Calculations on NbZrAs [I4/mmm, tetragonal] (biaxial ε$_∥$ = -1.6%, (001) plane) with HSE06 yield a volume of 17.8 Å³/atom.
With PBEsol, we obtain for Y6MoO12 [R-3] (+1.5% uniaxial strain along [11-20]) a volume of 13.3 Å³/atom.
Calculations on CaPd2P2 [P4/mmm] with r2SCAN yield a volume of 16.9 Å³/atom.
Calculations on ZnCoHf [Cmcm, orthorhombic] (-0.75% uniaxial strain parallel to [100]) with HSE12s+SOC yield a volume of 15.4 Å³/atom.
Calculations on AuTiZr [Imma, orthorhombic] with PET-OMAD-S (machine-learned potential) yield a volume of 18.3 Å³/atom.
Calculations on LiAgNaSb [P6$_3$mc, hexagonal] (biaxial ε$_∥$ = +1%, (0001) plane) with PET-OMat-S (machine-learned potential) yield a volume of 22.8 Å³/atom.
Calculations on SrSi2 [P63/mmc] with r2SCAN yield a volume of 23.2 Å³/atom. Experimentally, SrSi2 (P4132) has a volume of 23.26 Å³/atom (diffraction).
Calculations on Cs$_2$IF [P4/mmm, tetragonal] with r2SCAN yield a volume of 48.1 Å³/atom.